Computed values

At the GGA-PBEsol level, Ni2Ru5FeCo8 in I-42m shows a volume per atom of 11.2 Å3/atom. At the GGA-PBEsol level, the neutral V(Zr) defect in ZrBaP2 in R-3m (28-atom simulation cell) (remark: doubtful: the average over energy may be far from the value at the Fermi level itself, and can even change the other way) shows a density of states within about 0.4 eV of the Fermi energy of 0.486 states/eV per atom. At the HLE17 level, the (11-20) Ag2PdBa surface in R-3m (9.3 Å slab) shows a theoretical E_gap of 0.00 eV. At the GGA-PBEsol level, the (001) surface of Sr3GeO in Pnma (7.1 Å film) (remark: doubtful: the cell's symmetry or starting geometry may have kept it from a lower structure) shows a mean nearest-neighbour distance of 2.576 angstrom. At the r²SCAN level, Bi substituting for Te (site 1 of 5) in Hf3ZrSe3Te5 in P3m1 (1 in 20) shows a density of states within about 0.4 eV of the Fermi energy of 0.181 states/eV per atom. According to r²SCAN, a neutral Cu vacancy in TiRhCuAl in F-43m (32-atom cell, from the pure elements) has a defect formation enthalpy ΔH_f of 0.64 eV. According to HSE, the (110) surface of La2Ni in C2/m (10.5 Å film) has a theoretical E_gap of 0.00 eV. At the PET-OMAD-S (machine-learned potential) level, the (010) surface of InGaPAs in Pmm2 (10.2 Å film) shows a surface energy per unit area of 0.64 J m-2. At the r²SCAN+rVV10 level, the Cu(Co) defect in NiCo in R-3m (5.56% Cu substitution) shows a density of states within about 0.4 eV of the Fermi energy of 0.994 states/eV per atom, a spin polarization near E_F of -70.89 %, a total spin moment per cell of 43.57 μB and a largest atomic spin magnetic moment of 1.935 μB. At the r²SCAN level, Al4NP3 in Cm shows a unit-cell parameter a of 12.20 angstrom, a unit-cell parameter b of 3.673 angstrom and a c lattice constant of 6.367 angstrom. At the vdW-DF-C09 level, Ag2Pd9Mo in P4/mmm shows a density of states within about 0.4 eV of the Fermi energy of 1.002 states/eV per atom. At the rVV10 level, Pt2CuAl in P4/mmm shows a density of states within about 0.4 eV of the Fermi energy of 0.211 states/eV per atom. According to r²SCAN+rVV10, the (11-20) In6Cu3Co surface in P3m1 (4.5 Å slab) has a workfunction of 4.34 eV. At the GGA-PBEsol level, NbTa3Cu2Sb6 in Fmm2 shows a formation energy from the elements of -0.15 eV per atom. According to r²SCAN+D3(BJ), SnZnSe2 in P63mc has a unit-cell parameter a of 3.966 angstrom, a c lattice constant of 16.09 angstrom, a D_calc of 5.183 g/cm³, a mean nearest-neighbour distance of 2.544 angstrom and an average interlayer spacing of 8.044 angstrom. At the GGA-PBEsol level, the (110) Ir8Ru surface in I4/mmm (11.5 Å slab) shows a workfunction of 5.61 eV. According to r²SCAN+rVV10, IrF3 in R-3c (remark: doubtful: it includes the strain energy of another functional's geometry) has a formation energy from the elements of -1.54 eV per atom. When IrF3 (R-3c) is measured, the formation enthalpy is -1013 kJ/mol for Ir2F6 (0 K). According to DFT-LDA, a 2D sheet of VOBr2 in Immm (2-layer) has a cleaving energy of 0.19 J m-2. According to GGA-PBEsol, BeCd3Zn2Te6 in P1 has a unit-cell parameter a of 4.343 angstrom, a unit-cell parameter b of 7.194 angstrom and a c lattice constant of 11.63 angstrom. According to r²SCAN, Ti6CrMn5 in Cmmm (remark: doubtful) has a magnetic moment per atom of 0.57 μ_B/atom. According to GGA-PBEsol, Ga5AlIn2P6Sb2 in Cm has a formation energy from the elements of -0.21 eV per atom. At the r²SCAN+D3(BJ) level, a 2D sheet of MoWS4 in Pc (2-layer) (remark: doubtful) shows an EA of 4.15 eV. At the BEEF-vdW level, IrSc6Se2 in P-62m shows a theoretical E_gap of 0.00 eV. According to WC, the (110) NaKRbSb surface in F-43m (14.4 Å slab) (remark: doubtful: it includes the strain energy of another functional's geometry) has a surface energy per unit area of 0.26 J m-2. At the DFT-LDA level, the Sc(Mg) defect (4-fold site) in Nb6Mg3O11 in P-3m1 (sublattice concentration 1/6) (remark: doubtful: it includes the strain energy of another functional's geometry) shows a substitutional energy of -1.11 eV. According to r²SCAN, the (101) surface of MoRh3Zn2 in P4/mmm (8.2 Å film) has a density of states within about 0.2 eV of the Fermi energy of 0.712 states/eV per atom. According to HSE, Ge14SbSe20 in R-3 has a density of states within about 0.4 eV of the Fermi energy of 0.374 states/eV per atom. At the r²SCAN level, the Cd(Cu) defect in Cu3AsS4 in P-43m (sublattice concentration 1/12) shows a substitutional energy of -0.17 eV. According to GGA-PBEsol, RuZr5 in P4/mmm has a bulk elastic modulus of 117 GPa. According to HSE, the (110) Ti2ZrHfN4 surface in P4mm (6.6 Å slab) has a theoretical E_gap of 0.00 eV. According to HISS, Hf substituting for Sr in SrSnO3 in Imma (1 in 8) (remark: doubtful: the cell isn't fully relaxed) has a theoretical maximum bandgap in the neighbourhood of the Fermi energy of 2.978 eV and a theoretical highest occupied to lowest unoccupied eigenvalue gap of 0.856 eV. Experimentally, undoped SrSnO3 (perovskite, Pnma) has an optical gap of 4.06 eV. At the r²SCAN level, the Cd(In) defect in InZr4N2 in Cmcm (sublattice concentration 1/4) shows a substitutional energy of 0.45 eV.